Calculated properties

We ran r2SCAN meta-GGA on SrTi$_{2}$SnO$_{6}$ (P4/mmm, No. 123) (at 1.5 gigapascals) and found that its theoretical direct band gap is 1.889 eV. We ran GGA-PBE on LaFeO3 (Pm-3m) and found that its net magnetic moment μ is 0.6 Bohr magnetons per atom. As measured, LaFeO3 (orthorhombic perovskite, Pnma) has a saturation moment per atom of 0.0088 μB (single crystal, in a saturating field, weak ferromagnetic moment of canted antiferromagnet, bulk). When a nanosheet of HfS$_{2}$ (hafnium disulfide) (ε = +4% along the shortest lattice translation, zero transverse strain) is calculated with DFT-LDA, the theoretical VBM–CBM gap is 1.2 eV. We ran PBE+D3(BJ) on Au3Ag4In5 (P3m1) and found that its a-axis lattice constant is 3.086 Å, its cell length c is 29.49 Å, its mass per unit volume is 10.90 g/cm3, its mean NN distance is 2.928 Å, its minimum first-shell distance around Ag is 2.835 Å and its d$_{max}$ from Ag to its first coordination shell is 3.086 Å. We ran PBEsol+D3 on Ga5AlP2As4 (R3) (at 6 GPa) and found that its theoretical VBM–CBM gap is 1.2 eV. When SnSiO4 (I-4m2) is calculated with DFT-LDA, the CBM effective mass is 0.32 m_0. When Co (Fm-3m) is calculated with WC, the density of states N(E) averaged over approximately E$_{F}$ ± 0.2 eV is 1.121 states/eV per atom, the average Fermi velocity is 3.881 10⁵ m/s, the spin polarization near the Fermi level is -73.27 % and the largest local magnetic moment (spin contribution) is 1.731 μ_B. Experimentally, Co (cubic close-packed (fcc), nanocrystalline, Fm-3m) has an ordered moment of 1.8 μB (film, 21.6 nm, for Co, 300 K, SQUID magnetometry). When WTiS$_{2}$Te$_{2}$ (P-6m2, No. 187) is calculated with rev-vdW-DF2, the theoretical VBM–CBM gap is 0.0 eV.